Within DFT (r2SCAN), hexagonal NaOCN (P6_3mc, no. 186) is found to have a volume of 14 Å³ per atom.
Within DFT (r2SCAN), hexagonal Ni3ZnAlGe (P-6m2, no. 187) (spin polarisation off) is found to have a calculated band gap of 0.0 eV.
Within DFT (r2SCAN), Na2ZnGeO4 (Pc) is found to have a density-of-states mass of the electrons of 0.38 mₑ, an electron mass in the lightest direction of 0.37 mₑ, an electron mass in the heaviest direction of 0.40 mₑ, an electrons' distance to the next band at their edge of 3.55 eV, a density-of-states mass of the holes of 11.05 mₑ and a hole mass in the lightest direction of 5.44 mₑ.
CsSrCl3 (Pnma) was studied in r2SCAN+rVV10, where its formation energy equals -2.7 eV per atom.
Within DFT (r2SCAN), triclinic MgAlS4 (P-1, no. 2) is found to have a magnetic moment of 0.0 μB per atom.
monoclinic LaCdI5 (C2/m, no. 12) was studied in a calculation of effective masses (r2SCAN on HSE06+D3's structure, without spin-orbit coupling), where its hole mass in the lightest direction equals 0.64 mₑ, its hole mass in the heaviest direction equals 2.15 mₑ, its holes' distance to the next band at their edge equals 0.37 eV, its electrons' least distance to the next band, among the states near their edge equals 0.14 eV, its holes' least distance to the next band, among the states near their edge equals 0.13 eV and its distance from the electrons' edge to the other spin's equals 0.00 eV.
Ag2PdCl4 (Cmce) was studied in DFT (r2SCAN), where its volume equals 24 Å³ per atom. In experiments on it, the volume is 23.43 Å³/atom (diffraction).
Within phonons alone in r2SCAN, at 300 K, hexagonal Hf2CBi (P6_3/mmc, no. 194) is found to have a mean free path of electrons at 300 K of 6.9 nm.
Within DFT (r2SCAN), tetragonal NaHoTiO4 (P-42_1m, no. 113) is found to have a bulk modulus of 119 GPa.
orthorhombic Li5O(OH)3 (Ama2, no. 40) was studied in DFT (r2SCAN), where its density equals 1.80 g/cm³, its energy above competing phases equals 32 meV/atom and its cohesive energy equals 3.88 eV/atom.
PtTe (R-3m) was studied in DFT (r2SCAN), where its spin polarisation of the current, negative for the minority spin equals 0.0 %, its lowest plasma frequency of any direction equals 5.18 eV, its highest plasma frequency of any direction equals 6.83 eV, its resistivity times mean free path equals 11.1 10⁻¹⁶ Ω m², its resistivity times mean free path, along the best axis equals 9.7 10⁻¹⁶ Ω m² and its resistivity times mean free path, along the worst axis equals 15.7 10⁻¹⁶ Ω m².
Within DFT (r2SCAN), cubic BPO4 (Pa-3, no. 205) is found to have a strongest infrared line between 770 and 1250 cm⁻¹ of 898 cm⁻¹, a share of the strongest infrared line between 770 and 1250 cm⁻¹ in the strength of all of 27 %, a strength of the strongest infrared line between 770 and 1250 cm⁻¹ of 1749 km/mol per formula unit and a strength per volume of all the infrared lines between 770 and 1250 cm⁻¹ of 71.46 km/mol per Å³.
Within an optimally tuned hybrid with spin-orbit coupling, cubic Ba2ZnTeO6 (Fm-3m, no. 225) is found to have a calculated band gap of 3.2 eV. In the lab, Ba2ZnTeO6 (12-layer polytype, R-3m) shows a band gap of 3.52 eV (powder, UV-visible absorption).
Within DFT (r2SCAN), NaBeP (P63/mmc) (temperature: 300) is found to have a lattice thermal conductivity in its best direction at 300 K by the Boltzmann equation in r2SCAN of 21.06 W/(m K), a mean lattice thermal conductivity with one isotope of each element at 300 K by the Boltzmann equation in r2SCAN of 15.81 W/(m K), a share of the heat-carrying phonons' scattering that is by four-phonon collisions at 300 K by the Boltzmann equation in r2SCAN of 24 % and a free path beyond which half of the heat is carried at 300 K by the Boltzmann equation in r2SCAN of 21.0 nm.
Within a learned potential, which relaxed it where DFT didn't, orthorhombic BaIrSi (Pnma, no. 62) is found to have a volume, as a learned potential alone relaxes it of 26.35 Å³ per atom, a formation energy, as a learned potential alone relaxes it of -0.583 eV per atom and an energy above rivals, as a learned potential alone relaxes it of 138 meV per atom.
triclinic Sr2C7P (P-1, no. 2) was studied in DFT (r2SCAN), where its volume equals 16 Å³ per atom.
Within DFT (r2SCAN), Mg4Cd2In2Te (P-3m1) is found to have a share of sunlight that a flat surface absorbs of 19 %, a plasmonic quality −ε1/ε2 at 800 nm of 0.87, a reflectance at 800 nm of 78 % and a transmittance of daylight through a film 10 nm thick of 19 %.
Within DFT (r2SCAN), monoclinic Hf2BeSi (P2_1/m, no. 11) is found to have a formation energy of -0.7 eV per atom.
Within hybrid DFT (HSE06), trigonal Zn2GaSbSe2 (P3m1, no. 156) is found to have a calculated least direct gap of 0.84 eV.
Within DFT (r2SCAN), tetragonal YFeC (P4_2/mmc, no. 131) is found to have a formation energy of -0.3 eV per atom.
rhombohedral LiN (R-3m, no. 166) was studied in DFT (r2SCAN), where its volume equals 11 Å³ per atom.
rhombohedral Y6WO12 (R-3, no. 148) was studied in r2SCAN+rVV10, where its volume equals 13 Å³ per atom. Experiment gives it a volume of 13.45 Å³/atom (diffraction).
Within a switching path (energies and Berry phases in r2SCAN+rVV10), trigonal PbGe5Te6 (P3m1, no. 156) is found to have an ideal switching field of 2.3 MV/cm.
Within an independent-particle absorption spectrum (r2SCAN+rVV10, shifted to HSE06's gap), monoclinic Li11Si6As5Te22 (C2, no. 5) (gap: HSE06, wavelength: 589, thickness: 30) is found to have a calculated height of the onset of absorption above the band gap of 0.23 eV, a refractive index at 589 nm of 4.94 and a birefringence at 589 nm of 0.573.
Within r2SCAN+rVV10, triclinic Ga4P4Se3S13 (P1, no. 1) is found to have a density-of-states mass of the electrons of 1.43 mₑ, an electron mass in the lightest direction of 0.77 mₑ, an electron mass in the heaviest direction of 4.35 mₑ, an electrons' distance to the next band at their edge of 0.21 eV, a density-of-states mass of the holes of 3.01 mₑ and a hole mass in the lightest direction of 0.70 mₑ.
Within r2SCAN, of the electrons alone, at long wavelengths, trigonal Tl2SrO2 (P-3m1, no. 164) is found to have a refractive index of 2.470 and a birefringence of 0.193.
Within r2SCAN, of the electrons alone, at long wavelengths, Mg3P2 (R-3c) is found to have a birefringence of 0.033 and a refractive index of 2.713.
Within DFT (r2SCAN), hexagonal LuMn3BeSi (P-6m2, no. 187) is found to have a formation energy of -0.3 eV per atom.
cobaltite (CoAsS) was studied in DFT (r2SCAN), where its static dielectric constant equals 23.
Within PBEsol, harmonic, tetragonal LiLaSe2 (I4_1/amd, no. 141) (element: Li) is found to have a lowest optical phonon at Γ (negative if imaginary) by PBEsol of 57 cm⁻¹, a highest phonon at Γ without the LO shift by PBEsol of 169 cm⁻¹, a lowest phonon among the waves that double the cell (negative if imaginary) by PBEsol of 32 cm⁻¹, a most imaginary phonon (negative, or 0 if there is none) by PBEsol of 0 cm⁻¹, a top of the phonon spectrum by PBEsol of 252 cm⁻¹ and a mean phonon frequency by PBEsol of 120 cm⁻¹.
Within rev-vdW-DF2, monoclinic Ba5O4S (C2/m, no. 12) is found to have a formation energy of -2.6 eV per atom.
beta-TeO3 was studied in r2SCAN+rVV10, where its density equals 6.42 g/cm³, its energy above competing phases equals -74 meV/atom and its cohesive energy equals 3.78 eV/atom. As measured, it has a density of 5.07 g/cm³.